{"formula": "LiBeP", "sg": "P4/nmm", "measured": "volume 13.15 Å³/atom (diffraction)", "xc": "r²SCAN+rVV10", "average volume per atom [Å^3/atom]": 13.0}
{"formula": "HfRhSn", "sg": "P-62c", "xc": "r²SCAN", "calculated band gap Eg [eV]": 0.00}
{"formula": "(0001)-oriented NiTi3S6 surface", "sg": "R-3", "xc": "r²SCAN", "vacuum work function [eV]": 5.00}
{"formula": "(0001)-oriented Ti2In2N surface", "sg": "R-3m", "xc": "r²SCAN", "surface energy γ [J/m2]": 0.63}
{"formula": "Sr3TiO5", "sg": "I4/mcm", "xc": "r²SCAN", "incompressibility [GPa]": 84}
{"formula": "MgAg2Zn", "sg": "Fm-3m", "measured": "volume 16.78 Å³/atom (diffraction)", "xc": "r²SCAN+rVV10", "average volume per atom [Å^3/atom]": 16.3}
{"formula": "ZnAlSbTe", "sg": "Pmn21", "case": "temperature: 600, bands: hse06, carriers: holes, doping: 19", "xc": "strained cells' stresses (r²SCAN+rVV10)", "P-wave modulus M as provided to AMSET [GPa]": 91}
{"formula": "HfZr4C5", "sg": "I4/mmm", "xc": "r²SCAN", "rigidity modulus [GPa]": 176, "modulus of elasticity in tension [GPa]": 422}
{"formula": "Na3Zn2SbO6", "sg": "C2/m", "xc": "r²SCAN", "net spin moment [μB per atom]": 0.00}
{"formula": "Th3UN6", "sg": "R-3", "xc": "Meep, on r²SCAN with the gap of HSE06", "WGP extinction ratio at 248 nm [dB]": 32.6, "TM transmittance of the wire-grid polarizer at 248 nm [%]": 39}
{"formula": "beta-Ge3N4", "xc": "HSE06 with spin-orbit coupling", "HSE06 direct–fundamental gap difference including SOC [eV]": 0.00, "SOC-induced band gap narrowing (HSE06) [eV]": 0.00}
{"formula": "(110)-oriented Ta3VO8 surface", "sg": "Cm", "xc": "r²SCAN", "surface energy γ [J/m2]": 0.97}
{"formula": "AlSiCN", "sg": "Pmn2_1", "xc": "r²SCAN", "electronic contribution to the dielectric constant from r2SCAN": 5.36}
{"formula": "Sr2CuCoN2", "sg": "Pmmm", "case": "temperature: 300, mass of: Sr, mass: 40.1", "xc": "Boltzmann equation in r²SCAN, with Sr's mass set to 40.1", "remark": "without scattering by electrons or spins", "phonon thermal conductivity along the b axis at T = 300 K from r²SCAN Boltzmann transport calculations with the mass of one atomic species modified [W/m-K]": 24.94, "r²SCAN Boltzmann transport lattice thermal conductivity κ_lat along c at 300 K with an artificial mass for one element [W/m-K]": 5.94}
{"formula": "KSbS2", "sg": "C2/c", "measured": "band gap 1.67 eV (polycrystal, 300 K, database entry flagged as not calculated)", "xc": "HSE06 with spin-orbit coupling", "calculated band gap Eg [eV]": 2.13}
{"formula": "(10-14)-oriented HfZr2C surface", "sg": "R-3m", "xc": "r²SCAN", "surface energy γ [J/m2]": 1.77}
{"formula": "Tb3GaO6", "sg": "Cmc21", "xc": "r²SCANh", "remark": "without LO-TO splitting", "top zone-centre optical mode [cm⁻¹]": 685}
{"formula": "CaMg3O4", "sg": "Pm-3m", "xc": "r²SCAN", "rigidity modulus [GPa]": 111, "modulus of elasticity in tension [GPa]": 267}
{"formula": "Sr3Si4", "sg": "Immm", "xc": "r²SCAN", "net spin moment [μB per atom]": 0.00}
{"formula": "FeO", "sg": "C2/c", "measured": "FeO (Fm-3m): electronic permittivity 11.13 (298 K, IR reflectivity)", "xc": "HSE06, on the structure from r²SCAN+U", "electronic dielectric constant": 4.90}
{"formula": "(010)-oriented MgNiIn4 surface", "sg": "Cmcm", "case": "non-spin-polarized", "xc": "r²SCAN+rVV10", "surface energy γ [J/m2]": 0.83}
{"formula": "SrLaGa3O7", "sg": "Cmm2", "xc": "r²SCAN", "incompressibility [GPa]": 108}
{"formula": "SrMnO2I", "sg": "Cmcm", "xc": "r²SCAN+U", "incompressibility [GPa]": 48}
{"formula": "ZrRhCu", "sg": "Cmcm", "xc": "r²SCAN", "heat of formation [eV/atom]": -0.58}